triclinic La4Ni3O10Zn (space group P-1, #2) by PET-OMat-S (machine-learned potential) => bulk modulus 121 GPa
TiTaIrNi5 (space group Pmm2), -1% biaxial strain in the (010) plane by LDA (remark: doubtful: the average over energy may be far from the value at the Fermi level itself, and can even change the other way) => density of states within about 0.2 eV of the Fermi level 0.376 states/eV per atom
wurtzite SeZn (space group P6_3mc, #186), [1-100] axis strained uniaxially by -1.5% by HSE06 => calculated band gap 2.3 eV [measured: unstrained SeZn (wurtzite, P63mc): band gap = 2.8 eV (0 K, direct)]
Zn2Sb2O7 (space group C2/m), +2.4% uniaxial strain along [001], other dimensions held by r²SCAN => electron effective mass 0.29 m_e
tetragonal AgNiSi2Zr (space group I-4m2, #119) by r²SCAN => density 6.863 g/cm³, mean distance to the nearest neighbour 2.461 Å, lattice constant a 3.821 Å, lattice constant c 10.40 Å, mean distance from the Ag site to its 4 nearest neighbours 2.405 Å
tetragonal CuMgSTe (space group P4/mmm, #123) by r²SCAN => lattice constant a 3.727 Å, lattice constant c 5.732 Å, density 5.164 g/cm³, mean distance to the nearest neighbour 2.635 Å, shortest distance from Mg to its first shell of neighbours 2.635 Å, longest distance from Mg to its first shell of neighbours 2.866 Å
trigonal ordered Sn0.125Ge0.8125Si0.0625 (space group P3m1, #156) by HSE06 (remark: doubtful: it includes the strain energy of another functional's geometry) => formation energy 0.1 eV/atom
tetragonal ordered In0.75Al0.25P0.5Sb0.5 (space group P-4m2, #115) by GW (G0W0@r2SCAN) => calculated band gap 0.9 eV
trigonal ordered Cs0.5Na0.5Te0.5Se0.5 (space group P3m1, #156) by r²SCAN => electron effective mass 0.40 m_e
cubic Br6Cs2FeNa (space group Fm-3m, #225) by GGA-PBEsol (remark: not the ground state) => volume 32 Å³/atom
orthorhombic BaNiO5Yb2 (space group Immm, #71), [001] axis strained uniaxially by +0.75% by PBEsol+SOC (remark: 4f moments left out) => magnetic moment 0.2 μB/atom
tetragonal Al4PtSn (space group P4/mmm, #123) by BEEF-vdW => density of states within about 0.2 eV of the Fermi level 0.282 states/eV per atom
tetragonal CoPd6Si7 (space group P4/mmm, #123) by HSE06 => calculated band gap 0.0 eV
tetragonal Ag3PS4 (space group I-42m, #121), under biaxial strain of -2% in the (001) plane by r²SCAN => calculated band gap 1.4 eV [measured: unstrained Ag3PS4 (Pmn21): band gap = 2.43 eV (powder, diffuse reflectance)]
tetragonal Ag5Ti (space group P4/mmm, #123) by PBEsol+SOC => magnetic moment 0.2 μB/atom
C2H6Zn (space group P21/c), on the lattice of C2H6Cd by HSE06+D3 (remark: doubtful) => hole mass (harmonic mean over directions) 2.882 m_e
VFeCoGa (space group F-43m), +1.6% uniaxial strain along [001], other dimensions held by r²SCAN (remark: doubtful) => magnetic moment 0.3 μB/atom
rhombohedral Ca3O6Te (space group R-3, #148) by GGA-PBEsol => hole mass (harmonic mean over directions) 2.244 m_e, shear modulus (Hill average) 60.87 GPa, Young's modulus (Hill average) 154.7 GPa, elastic constant C11 216.7 GPa, elastic constant C12 87.62 GPa
Ga5Al2Sb7 (space group I-4m2), -1.2% uniaxial strain along [001] by GGA-PBEsol => electron effective mass 0.03 m_e
monoclinic C3CuS6Ta6 (space group C2/m, #12) by MS0 => density of states within about 0.4 eV of the Fermi level 0.249 states/eV per atom
B2 InP by HSE06 (remark: doubtful: the k-mesh, or the interpolation on it, may be too coarse) => density of states within about 0.2 eV of the Fermi level 0.537 states/eV per atom
rhombohedral AlMn2S8Ti3 (space group R-3m, #166) by PET-OMat-S (machine-learned potential) => elastic constant C44 26.77 GPa, Poisson's ratio (Hill average) 0.329, longitudinal speed of sound in a polycrystal 5.716 km/s, transverse speed of sound in a polycrystal 2.883 km/s, elastic Debye temperature 360.9 K
rhombohedral AlGd2Rh3 (space group R-3m, #166) by r²SCAN => transverse speed of sound in a polycrystal 2.201 km/s, elastic Debye temperature 281.0 K
tetragonal AgInSe2, under biaxial strain of +1% in the (110) plane by OFR2 => volume 28 Å³/atom [measured: unstrained AgInSe2 (I-42d): volume = 27.27 Å³/atom (diffraction)]
tetragonal CoV2 (space group I4/mcm, #140) by HSE12+SOC => calculated band gap 0.0 eV
trigonal AlCl6CsHg (space group P312, #149) by GGA-PBEsol => electron effective mass 0.81 m_e
tetragonal AsBrCa3Cl2 (space group P4/mmm, #123), in the Ca3PBrCl2 lattice by PET-MAD-S 1.6+D3(BJ) (machine-learned potential) => elastic constant C44 21.46 GPa, Poisson's ratio (Hill average) 0.226, longitudinal speed of sound in a polycrystal 5.247 km/s, transverse speed of sound in a polycrystal 3.120 km/s, elastic Debye temperature 344.4 K
rhombohedral F6FeNi (space group R-3, #148), pressurized to 2 GPa by HSE06 => magnetic moment 0.8 μB/atom
rhombohedral ordered LaAs0.8P0.2 (space group R-3m, #166) by HSE06 (remark: doubtful: it includes the strain energy of another functional's geometry) => formation energy -1.8 eV/atom
beta-KrF2 (space group P42/mnm) by rVV10 => volume 20 Å³/atom
monoclinic AgCd2Cu3S4Si2Te4 (space group C2, #5) by GGA-PBEsol (remark: doubtful: the gap is so narrow that the bands may be inverted) => electron effective mass 0.13 m_e
monoclinic AsCd3Cl3 (space group Pm, #6) by PBEsol+D3(BJ) => calculated band gap 0.8 eV